Simulation summary

compound & symmetry & system & functional & remark & result & expt. \\
\hline
Hf$_5$Zn$_3$ & P4/mmm & -3% biaxial strain in the (001) plane, other dimensions held & OFR2 & doubtful: the k-mesh, or the interpolation on it, may be too coarse & average DOS within approximately ±0.2 eV of the Fermi level 0.592 states/eV per atom & - \\
ordered Hf$_{0.5}$Zr$_{0.5}$Se$_5$ & Amm2 & -2.4% biaxial strain in the (001) plane & r2SCAN+rVV10 & - & average volume per atom 25.1 Å³ per atom & - \\
BaYPdNiO5 & P4mm & at 2.5 GPa & DFT-r2SCAN & - & relative volume variation -1.898 % & - \\
ZrIrNiSn & R3m & -2.4% uniaxial strain along [11-20] & DFT-PBEsol & doubtful: the cells may differ in a second way, such as a distortion that only some of them made, so their differences needn't come from the stated change & minimum first-shell coordination distance d$_{min}$ of Zr 2.632 Å & - \\
hcp Fe & P6$_3$/mmc & - & DFT (LDA) & - & average volume per atom 9.6 Å³ per atom & Fe (Im-3m): volume = 11.70 Å³/atom (8 K, diffraction) \\
Al$_3$MoC$_4$ & R-3m & - & vdW-DF-cx & - & average DOS within approximately ±0.2 eV of the Fermi level 0.401 states/eV per atom & - \\
Ta$_5$Fe & Cmmm & spins alternating (001) planes & DFT-PBEsol & - & average DOS within approximately ±0.4 eV of the Fermi level 0.947 states/eV per atom; maximum site-projected spin moment 0.000 μB; E − E$_{FM}$ (reference started ferromagnetic) -2.50 meV per Fe atom & - \\
SnS$_2$ & P2$_1$/c & - & HSE06+D3 & - & computed E$_g$ 3.05 eV & SnS2 (phase not stated): band gap = 2.18 eV (bulk) \\
TaV$_2$Ni$_6$Cd$_3$ & Cmmm & - & DFT-r2SCAN & - & volumetric mass density 9.896 g/cm^3; average nearest-neighbor distance 2.553 Å; a 3.851 Å; lattice parameter b 11.62 Å; c 7.292 Å; mean Cd-site bond distance (CN = 12) 2.745 Å & - \\
Fe$_2$PdAlC & P4/mmm & - & DFT-HSE06 & - & computed E$_g$ 0.00 eV & - \\
ZrGa$_6$ & Fm-3m & - & DFT-PBEsol & without LO-TO splitting & highest-frequency Γ mode without LO–TO splitting 253 cm^-1 & - \\
Mg$_2$SiSe$_4$ & P-3m1 & - & SOGGA & - & electron band mass 0.19 mₑ & - \\
monoclinic Pb3 S1 Se1 Te1 & C2/m, no. 12 & under biaxial strain of +2.4% in the (100) plane, other dimensions fixed & DFT-PBEsol & - & computed E$_g$ 0.33 eV & - \\
C4H12F4O2S2Sn2 & P-1 & at 4.5 GPa & HISS+SOC & - & computed E$_g$ 5.35 eV & - \\
ordered KCuS$_{0.5}$Te$_{0.5}$ & Amm2 & - & PET-OMAD-S (machine-learned potential) & without LO-TO splitting & highest-frequency Γ mode without LO–TO splitting 407 cm^-1 & - \\
Re$_3$Se$_2$Te$_4$ & P-6m2 & - & DFT-r2SCAN & - & average DOS within approximately ±0.2 eV of the Fermi level 0.502 states/eV per atom; degree of spin polarisation around E$_F$ 68.68 %; maximum site-projected spin moment 0.888 μB & - \\